First-principles data

According to r2SCAN+rVV10, C5H12Cl2N4OZn (P-1, no. 2) has a heat of formation of -0.35 eV per atom. At the r²SCAN level, Ga3Al5 (Fmmm, no. 69) shows a heat of formation of 0.08 eV per atom. According to r2SCAN+rVV10, Na3TbBi2Se6 (C2/m, no. 12) has a Tb–Se nearest-neighbor distance of 2.88 angstrom, a Bi–Se nearest-neighbor distance of 2.93 angstrom and a Na–Se nearest-neighbor distance of 3.00 angstrom. At the r²SCAN level, rhodium (Rh) (P63/mmc, no. 194) shows a DOS at the Fermi level of 1.33 per eV per atom. According to r²SCAN, Sc2NiRu5B2 (P4/mbm, no. 127) has an intensity reflection coefficient at 450 nm of 50 %, an intensity reflection coefficient at 550 nm of 56 %, an intensity reflection coefficient at 633 nm of 67 % and an intensity reflection coefficient at 650 nm of 68 %. At the r²SCAN level, HfZrAu (P4/mmm, no. 123) shows a (ρλ)_max (worst transport axis) of 28.5 ×10⁻¹⁶ Ω m². When BaTi2O5 (C2) is measured, the band gap is 3.4 eV (single crystal, optical absorption edge). According to GW (G0W0 from r2SCAN), barium dititanate (BaTi2O5) (C2, no. 5) has a computed energy band gap of 4.07 eV. According to r2SCAN+rVV10, AgBi2CuSe4 (Pmn21, no. 31) has a Cu–Se nearest-neighbor distance of 2.39 angstrom, an Ag–Se nearest-neighbor distance of 2.63 angstrom and a Bi–Se nearest-neighbor distance of 2.71 angstrom. According to r²SCAN, the 119Sn Mössbauer spectrum of SrGaSn (P-6m2) has a Sn isomer shift relative to CaSnO3 or SnO2 of 1.81 mm/s, a Sn quadrupole splitting of 0.85 mm/s, an electric field gradient Vzz at Sn of -10.3 ×10²¹ V/m² and an EFG asymmetry parameter η at the Sn site of 0.00. According to HSE, KCoI3 (P63/mmc) has a size of the largest magnetic moment inside any cobalt atomic sphere of 2.63 Bohr magnetons. According to r²SCAN, MoPt6Au (P4/mmm) (remark: metallic, and in good metals electrons carry most of the heat) has a bulk/shear modulus ratio of 3.27, a longitudinal speed of sound of 4.28 km/s, a transverse wave speed cT of 1.99 km/s, a Debye sound velocity vD of 2.24 km/s, a Debye temperature TD of 268 K and a theoretical minimum κL of 0.74 W/m-K. At the r2SCAN+rVV10 level, Cs2RbOF (Cmcm) shows a heat of formation of -1.84 eV per atom.